Calculated properties

At the r2SCAN level, NaBa2MnH6 in Fm-3m shows a density ρ of 4.19 g/cm^3, an E_hull (compound itself excluded from the hull) of 58 meV/atom, an E_coh of 2.65 eV atom⁻¹ and a N(EF) of 0.26 per eV per atom.
At the r²SCAN+rVV10 level, Na3ScCl6 in P21/c shows an average volume per atom of 23 Å^3/atom.
At the optB86b-vdW level, InGaS3 in P-3m1 shows a calculated Eg (direct) of 0.68 eV. Experimentally, InGaS3 (P61) has a band gap of 2.73 eV (imaging spectroscopic ellipsometry).
At the HSE06 level, BaCaOsH6 in F-43m shows a calculated bandgap energy of 3.5 eV.